Crystal & Space group & Case & measured & Theory & Remark & Result \\
\hline
orthorhombic zinc metatitanate (ZnTiO$_{3}$) & Cmc2$_{1}$ & - & ZnTiO3 (R-3): formation enthalpy = -309.1 kcal/mol (298 K) & RPA@r²SCAN & - & formation energy -2.56 eV per atom \\
ScNb2Zn & P4/mmm & - & - & DFT (PBEsol) & - & density of states within about 0.2 eV of the Fermi level 1.078 states/eV per atom; Drude plasma energy (mean over directions) 4.734 eV; Drude plasma energy (in the basal plane) 5.122 eV; Drude plasma energy (along c) 3.843 eV; resistivity times mean free path, ρλ (mean over directions) 8.727 10⁻¹⁶ Ω m²; resistivity times mean free path, ρλ (in the basal plane) 7.470 10⁻¹⁶ Ω m² \\
triclinic Pt$_{2}$S$_{2}$ClF$_{3}$ & P1 & - & - & r²SCAN+rVV10 & - & bulk modulus 23 GPa \\
tetragonal titanium tantalum germanide (TiTaGe) & I4/mmm & - & - & PET-OMat-S (machine-learned potential) & - & shear modulus (Hill average) 34.54 GPa; Young's modulus (Hill average) 95.88 GPa; elastic constant C11 169.2 GPa; elastic constant C12 164.2 GPa; elastic constant C13 81.43 GPa; elastic constant C33 292.4 GPa \\
monoclinic HfAg$_{2}$Cl$_{2}$Br$_{4}$ & C2/m & - & - & DFT (LDA) & doubtful: it includes the strain energy of another functional's geometry & formation energy -1.18 eV per atom \\
NaGa4 & I4/mmm & - & - & DFT (r2SCAN) & - & resistivity at 300 K 13.6 μΩ cm \\
trigonal InSbSSe$_{2}$ & P3m1 & - & - & PET-OMAD-S+D3(BJ) (machine-learned potential) & without LO-TO splitting & highest zone-center phonon frequency 236 cm⁻¹ \\
trigonal TiCsO$_{6}$I & P312 & - & - & DFT (PBEsol) & - & bulk modulus 52 GPa \\
CoPdNi2 & R3m & +2.4% biaxial strain in the (0001) plane & - & DFT (PBEsol) & - & density of states within about 0.2 eV of the Fermi level 1.281 states/eV per atom; mean Fermi velocity 2.638 10⁵ m/s; spin polarisation near the Fermi level -71.40 %; largest spin moment on one atom 1.859 μB; energy relative to the unstrained cell 16.26 meV/atom; mean in-plane stress, positive in tension 8.717 GPa \\
monoclinic yttrium oxide & - & [100], [010] shear strain component = +1.12% & unstrained Y2O3 (Ia-3): highest zone-centre phonon = 592 cm⁻¹ (powder, Raman) & DFT (r2SCAN) & without LO-TO splitting & highest zone-center phonon frequency 612 cm⁻¹ \\
orthorhombic La$_{2}$S$_{2}$Te & Immm & - & - & DFT (PBEsol) & - & formation energy -1.94 eV per atom \\
CaAl2Te4 & P4/nbm & - & - & WC & - & volume 30.2 Å³ per atom \\
rhombohedral ZnBe$_{3}$S$_{2}$Se$_{2}$ & R3m & - & - & TM & - & formation energy -0.83 eV per atom \\
tetragonal magnesium cadmium zinc oxide (Mg$_{2}$CdZnO$_{4}$) & P$\bar{4}$m2 & (001) in-plane biaxial strain of +2% & - & DFT (r2SCAN) & - & lattice constant a 3.374 Å; lattice constant c 9.084 Å; density 4.663 g/cm³; mean distance to the nearest neighbour 2.008 Å; shortest distance from Zn to its first shell of neighbours 1.993 Å; longest distance from Zn to its first shell of neighbours 1.993 Å \\
tetragonal Cu$_{2}$AgSiS$_{4}$ & I$\bar{4}$2m & - & - & DFT (PBEsol) & - & formation energy -0.42 eV per atom \\
tetragonal silver cobalt selenide (AgCoSe$_{2}$) & I$\bar{4}$2d & - & - & HSEsol & - & computed band gap 0.00 eV \\
rhombohedral HgCd$_{6}$S$_{6}$Se & R3m & - & - & DFT (PBEsol) & - & volume 25.3 Å³ per atom \\
RbYTe2 & P-3m1 & - & - & DFT (PBEsol) & - & computed band gap 1.19 eV \\
rhombohedral Sn$_{4}$BeSSe$_{4}$ & R3m & keeping the BeZn$_{4}$SSe$_{4}$ lattice & - & PET-OMat-S (machine-learned potential) & without LO-TO splitting & highest zone-center phonon frequency 422 cm⁻¹ \\
orthorhombic PbSi$_{3}$CGe$_{3}$ & Amm2 & +2.25% (010) biaxial strain, out-of-plane dimension fixed & - & hybrid DFT (HSE06) & without LO-TO splitting & highest zone-center phonon frequency 613 cm⁻¹ \\
monoclinic MgH$_{4}$O$_{2}$Br$_{2}$ & C2/m & - & - & DSH & - & computed smallest direct gap 8.012 eV \\
MgCu2-type Co$_{2}$La & - & - & - & optPBE-vdW & doubtful; without LO-TO splitting & highest zone-center phonon frequency 199 cm⁻¹ \\
NaLiSrBr4 & Cm, no. 8 & - & - & DFT (r2SCAN) & - & volume 31.5 Å³ per atom \\
trigonal Ni-Cu compound NiCu$_{2}$ & P$\bar{3}$m1 & +1.5% uniaxial deformation along [11$\bar{2}$0] & - & DFT (PBEsol) & - & density of states within about 0.2 eV of the Fermi level 0.597 states/eV per atom; mean Fermi velocity 4.734 10⁵ m/s; energy relative to the unstrained cell 1.693 meV/atom; uniaxial stress, positive in tension 3.062 GPa \\